crystal, space group, case, experiment, theory, remark, result
Na₂MoO₄, No. 227, (001) plane strained biaxially by +1%, unstrained Na2MoO4 (Fd-3m): refractive index = 1.714, GGA-PBEsol, -, lowest Γ-point phonon frequency excluding acoustic modes (imaginary reported as negative) 108.1 cm-1; average high-frequency dielectric constant 2.922; static refractive index n(0) averaged over directions 1.710; birefringence n∥ − n⊥ relative to the optic axis -0.006
ZnZrO₂Se, No. 123, with the lattice vectors of CdZrO₂Se, -, GGA-PBE, -, density of states within about 0.2 eV of the Fermi energy 0.285 states/eV per atom
MoSi₂C₃, No. 156, "(0001) in-plane biaxial strain of +1.5%, no out-of-plane cell relaxation", -, GGA-PBEsol, -, mean nearest-neighbor separation 1.931 Å; shortest Si nearest-neighbour distance 1.890 Å; longest Si bond length in the first coordination shell 1.967 Å
selenospinel CuRh₂Se₄, -, (001) plane strained biaxially by -1.6%, -, GGA-PBEsol, -, volume per atom 18.8 A^3/atom
CuAu-ordered GaP₀.₅As₀.₅, -, -, -, r2SCAN meta-GGA, without LO-TO splitting, highest optical phonon frequency at Γ 351 cm-1
Co₂Pt₃PdSi₃, No. 38, [100] axis strained uniaxially by +2.25%, -, GGA-PBEsol, -, lattice parameter a 3.560 Å; density 12.23 g/cc; mean nearest-neighbor separation 2.369 Å
half-Heusler NiMnSb, -, -, "ordered moment = 3.85 μB (for Mn, XMCD sum rules)", r2SCAN meta-GGA, -, density of states within about 0.2 eV of the Fermi energy 0.256 states/eV per atom; ⟨vF⟩ 8.245 10⁵ m/s; DOS spin polarization near EF 67.37 %; highest spin magnetic moment among all atomic sites 3.887 Bohr magnetons
rhombohedral Bi2Se3, R-3m, -, "a = 4.138, c = 28.64 Å, density = 7.66 g/cm³", PBE+D3(BJ), -, lattice parameter a 4.142 Å; lattice parameter c 28.39 Å; density 7.733 g/cc; mean nearest-neighbor separation 2.904 Å
MnFe2Ni2, I4mm, +2% uniaxial strain along [001], -, GGA-PBE, -, calculated band gap 0.00 eV
In₃P₂As, No. 44, -, -, DFT-LDA, doubtful: it includes the strain energy of another functional's geometry, E_f -0.21 eV atom⁻¹
ZrGe2SiO8, Cmm2, -, -, optB86b-vdW, -, calculated band gap 2.57 eV
β-Si₃N₄, -, -, -, GLLB-SC, -, harmonic average of the effective mass of holes over crystal directions 1.166 m₀
Sc₂AlIn₃N₆, No. 1, under 5 GPa, -, GGA-PBEsol, -, calculated lowest direct bandgap 1.920 eV
ScInO₃, No. 155, (0001) plane strained biaxially by -4.5%, -, GGA-PBE, -, lattice strain Δd/d0 of the (0001) planes 4.531 %
Na₃AlCSe, No. 46, (001) plane strained biaxially by -1%, -, GGA-PBEsol, -, lattice parameter a 5.675 Å; unit cell dimension b 12.55 Å; lattice parameter c 6.645 Å; density 2.623 g/cc; mean nearest-neighbor separation 2.424 Å; shortest Se nearest-neighbour distance 2.668 Å
Fe₅Co₂PtNi₂, No. 99, -, -, DFT-LDA, -, density of states within about 0.2 eV of the Fermi energy 1.025 states/eV per atom; DOS spin polarization near EF -68.44 %; highest spin magnetic moment among all atomic sites 2.803 Bohr magnetons
Ga3AlAs4, P3m1, "+3.6% uniaxial strain along [0001], other dimensions held", -, r2SCAN meta-GGA, -, "E_strain 13.92 meV/atom; σ (uniaxial, tension positive) 5.362 GPa"
ThSb2, P4/nmm, +0.75% biaxial strain in the (110) plane, unstrained ThSb2 (P4/nmm): volume = 28.97 Å³/atom (diffraction), GGA-PBEsol, -, volume per atom 28.9 A^3/atom
Al₂V₃Mo₃, No. 25, -, -, r2SCAN meta-GGA, -, calculated band gap 0.00 eV
ZnI₂O₆, No. 4, (001) plane strained biaxially by +0.75%, "ZnI2O6 (monoclinic, P21): a = 5.465, b = 10.952, c = 5.129 Å (300 K, c setting, powder XRD, on the paper's own axes); unstrained ZnI2O6 (phase not stated): density = 5.063 g/cm³ (278 K)", r2SCAN meta-GGA, -, lattice parameter a 5.538 Å; unit cell dimension b 5.158 Å; lattice parameter c 9.372 Å; density 5.152 g/cc; mean nearest-neighbor separation 1.846 Å; shortest O nearest-neighbour distance 1.819 Å
GaBN₂, No. 156, -, -, GW (G0W0@PBE), -, calculated lowest direct bandgap 2.182 eV
Ga2AlAs3, C222, -, -, GFN1-xTB (tight binding), -, longitudinal wave velocity of the polycrystalline aggregate 4.565 km/s; aggregate shear-wave velocity VS 2.480 km/s; Debye characteristic temperature from elastic data 288.8 K
Pb2SbPO6, Pmm2, -, -, GGA-PBE, -, volume per atom 16.1 A^3/atom
Sb₂SiO₅, No. 36, -, -, GGA-PBEsol, doubtful: it includes the strain energy of another functional's geometry, E_f -1.86 eV atom⁻¹